Task: estimate the r2SCAN+D3(BJ)-ATM result for a (10-10) slab of trigonal VMoC2 (space group No. 164) (9.9 Å thick layer).
Answer: γ_surf 2.38 J/m^2

Task: estimate the DFT (LDA) result for substitutional In on the Si site (In_{Si}) (next to 2 Ge and 2 Si) in tetragonal ordered Sn0.1Ge0.3Si0.6 (space group No. 119) (1 in every 30 substituted) (remark: doubtful: it includes the strain energy of another functional's geometry).
Answer: substitution energy 0.63 eV

In the lab, undoped CdSiP2 (I-42d) shows a band gap of 2.2 eV.
Task: estimate the DFT-HSE06 result for substitutional Ni on the Si site (Ni_{Si}) in chalcopyrite CdSiP2 (1 in every 8 substituted).
Answer: calculated widest DOS gap near the Fermi level EF 1.098 eV and calculated HOMO-LUMO gap 0.000 eV

Q: What does r2SCAN+SOC give for cubic AuPtCa2 (space group No. 225)?
A: The density of states within about 0.4 eV of the Fermi energy is 0.463 states/eV per atom.

Task: estimate the DFT (LDA) result for a neutral native Ga interstitial (Ga_{i}) in monoclinic GaY6As2Se3 (space group No. 12) (periodic cell with 36 atoms).
Answer: density of states within about 0.4 eV of the Fermi energy 0.344 states/eV per atom

Task: estimate the DFT (LDA) result for a (001) slab of monoclinic RhMg2Ca8 (space group No. 12) (13.4 Å thick layer) (remark: doubtful: it includes the strain energy of another functional's geometry).
Answer: γ_surf 0.65 J/m^2

Q: What does HSE03 give for the (100) surface of Ca2Ni2Zn (space group Immm) (8.2 Å film)?
A: The electron work function is 3.03 eV.

Task: estimate the AM05 result for a (100) slab of orthorhombic CuAu2Ca2 (space group No. 71) (8.4 Å thick layer).
Answer: electron work function 2.63 eV

Q: What does DFT-PBEsol give for substitutional As on the N site (As_{N}) (site 1 of 2) in β-Cr2N (space group No. 162) (with 11.1% arsenic)?
A: The density of states within about 0.4 eV of the Fermi energy is 0.996 states/eV per atom.

Task: estimate the PET-OMat-S (machine-learned potential) result for tetragonal Sn3InSe4 (space group No. 123) (remark: without LO-TO splitting).
Answer: highest Γ-point phonon frequency 133 1/cm

Task: estimate the DFT-r2SCAN result for substitutional Mn on the Ti site (Mn_{Ti}) in tetragonal In5Ti2 (space group No. 127) (1 in every 8 substituted).
Answer: electron spin polarization in an energy window around EF 8.76 % and maximum atom-resolved spin moment 4.083 μ_B

Task: estimate the DFT-PBEsol result for a (110) slab of monoclinic Hf3Ca2O8 (space group No. 12) (16.4 Å thick layer) (remark: doubtful: two programs disagree under PBEsol).
Answer: calculated bandgap energy 3.82 eV

Task: estimate the DFT-r2SCAN result for Ag substituting for Ca in CaZnO2 (space group Pnma) (1 in 8).
Answer: lattice parameter along the a axis 5.594 Å, lattice parameter b 3.180 Å, length of lattice vector c 10.67 Å, average distance from the dopant site to its 7 nearest neighbors 2.485 Å and relative variation of the volume per atom -0.152 %

Task: estimate the r2SCAN+rVV10 result for Fe substituting for Ru in RuI3 (space group P63/mcm) (1 in 6).
Answer: lattice parameter along the a axis 6.935 Å, length of lattice vector c 6.368 Å, average distance from the dopant site to its 6 nearest neighbors 2.744 Å and relative variation of the volume per atom 2.528 %

Q: What does DFT (LDA) give for monoclinic Hg2B23P10As10Sb5 (space group No. 5) (well-separated dopants) (remark: doubtful: it includes the strain energy of another functional's geometry)?
A: The binding energy Eb of the defect pair (negative for attraction) is -0.700 eV.

Task: estimate the rVV10 result for neutral antisite Mo on the Se sublattice (Mo_{Se}) (site 4 of 4) in monoclinic Mo4SSe4Te3 (space group No. 8) (24-atom supercell, elemental reference states).
Answer: formation energy 4.77 eV